{"compound": "WCu5", "space_group": "R-3c", "method": "LDA", "cell volume per atom [Å³/atom]": 11.9}
{"compound": "CdCl2", "space_group": "R-3m", "method": "PBE+D3(BJ)", "cell volume per atom [Å³/atom]": 25.2, "measured": "volume 24.94 Å³/atom (diffraction)"}
{"compound": "HfZr3O8", "space_group": "Pmm2", "method": "MACE-MPA-0 (machine-learned potential)", "cell volume per atom [Å³/atom]": 11.7}
{"compound": "W2MoCrN4", "space_group": "P3m1", "system": "+2% biaxial strain parallel to (10-10)", "method": "PBE", "remark": "doubtful", "cell volume per atom [Å³/atom]": 10.1}
{"compound": "MgF2", "space_group": "Imma", "system": "started as C2/m", "method": "PBE", "cell volume per atom [Å³/atom]": 18.8, "measured": "MgF2 (P42/mnm): volume 10.87 Å³/atom (diffraction)"}
{"compound": "Ni2CuZn3", "space_group": "P4/mmm", "system": "+1% biaxial strain parallel to (110)", "method": "RPBE", "cell volume per atom [Å³/atom]": 13.0}
{"compound": "InP2N3", "space_group": "P6/mmm", "method": "LDA", "cell volume per atom [Å³/atom]": 12.6}
{"compound": "CsCl-type ScAg", "method": "PBE", "cell volume per atom [Å³/atom]": 20.3, "measured": "volume 19.86 Å³/atom (diffraction)"}
{"compound": "Ti3Co3Ge2Si", "space_group": "P-6", "method": "PBEsol", "cell volume per atom [Å³/atom]": 13.1}
{"compound": "Zn5S3Te2", "space_group": "C2", "system": "uniaxial strain ∥ [010]: +2%", "method": "Stillinger-Weber (force field)", "cell volume per atom [Å³/atom]": 23.5}
{"compound": "Ti4CN3", "space_group": "C2/m", "system": "+1.5% biaxial strain parallel to (001)", "method": "PBEsol", "cell volume per atom [Å³/atom]": 9.7}
{"compound": "Si4C", "space_group": "Imma", "method": "LDA", "cell volume per atom [Å³/atom]": 16.2}
{"compound": "Sr2PbRuO6", "space_group": "I4/m", "method": "PBE", "cell volume per atom [Å³/atom]": 14.5}
{"compound": "PtNi3GeSi3", "space_group": "Pm", "method": "SevenNet-l3i5 (machine-learned potential)", "cell volume per atom [Å³/atom]": 13.3}
{"compound": "AgY2Ge2", "space_group": "P4/mbm", "method": "PBE", "cell volume per atom [Å³/atom]": 21.9}
{"compound": "Ag3Cu3Bi2", "space_group": "Pmm2", "system": "-1.5% biaxial strain parallel to (001)", "method": "PBE", "cell volume per atom [Å³/atom]": 19.1}
{"compound": "CuNiSeTe", "space_group": "R3m", "system": "8 GPa", "method": "AM05", "cell volume per atom [Å³/atom]": 16.0}
{"compound": "GaS (gallium(II) sulfide)", "space_group": "R3m", "method": "PBE+D3(BJ)", "cell volume per atom [Å³/atom]": 21.7, "measured": "GaS (P63/mmc): volume 21.57 Å³/atom (diffraction)"}
{"compound": "MgCd", "space_group": "P3m1", "method": "PBE", "cell volume per atom [Å³/atom]": 22.3, "measured": "MgCd (Pmma): volume 21.31 Å³/atom (diffraction)"}
{"compound": "cubic Laves phase ZrV2", "system": "-1% biaxial strain parallel to (110)", "method": "PBEsol", "cell volume per atom [Å³/atom]": 15.9, "measured": "unstrained ZrV2 (Fd-3m): volume 17.23 Å³/atom (diffraction)"}
{"compound": "Co4NiSi10", "space_group": "Immm", "system": "2 GPa", "method": "LDA", "cell volume per atom [Å³/atom]": 12.1}
{"compound": "TaNbC2", "space_group": "P4/mmm", "method": "r²SCAN", "cell volume per atom [Å³/atom]": 11.2}
{"compound": "K2Mg2SbBi", "space_group": "P4mm", "method": "PBEsol+D3", "cell volume per atom [Å³/atom]": 31.3}
{"compound": "LiNbO3-type lithium tantalate", "method": "PET-OMat-S (machine-learned potential)", "cell volume per atom [Å³/atom]": 10.8, "measured": "volume 10.56 Å³/atom (diffraction)"}
{"compound": "Cs2BaSnBr5Cl", "space_group": "Amm2", "method": "PBEsol", "cell volume per atom [Å³/atom]": 42.7}
{"compound": "melilite-type Ba2CdGe2O7", "method": "r²SCAN", "cell volume per atom [Å³/atom]": 17.4}
{"compound": "TiRh3", "space_group": "Pm-3m", "method": "PBE", "cell volume per atom [Å³/atom]": 14.3, "measured": "volume 13.96 Å³/atom (diffraction)"}
{"compound": "trigonal Te", "space_group": "P3221", "method": "LDA", "cell volume per atom [Å³/atom]": 31.4, "measured": "volume 34.00 Å³/atom (diffraction)"}
{"compound": "CuCoAl2", "space_group": "Fm-3m", "method": "PET-OMat-S (machine-learned potential)", "cell volume per atom [Å³/atom]": 12.4}
{"compound": "cubic double perovskite BYNO", "system": "-0.5% biaxial strain parallel to (111)", "method": "PBE", "cell volume per atom [Å³/atom]": 15.3, "measured": "unstrained Ba2YNbO6 (Fm-3m): volume 14.99 Å³/atom (diffraction)"}
{"compound": "KCdSb", "space_group": "P4/nmm", "system": "uniaxial strain ∥ [110]: -1.5%", "method": "AM05", "cell volume per atom [Å³/atom]": 31.6}
{"compound": "ZnHfP2", "space_group": "R3m", "method": "PBE", "cell volume per atom [Å³/atom]": 23.0}